How well do first-principles methods describe KCd6(P3O10)(P2O7)2 (P21/m)?

### Volume
| source | value | notes |
|---|---|---|
| r2SCAN | 12.81 Å³/atom | calculated |
| expt. | 12.64 Å³/atom | 293 K, diffraction |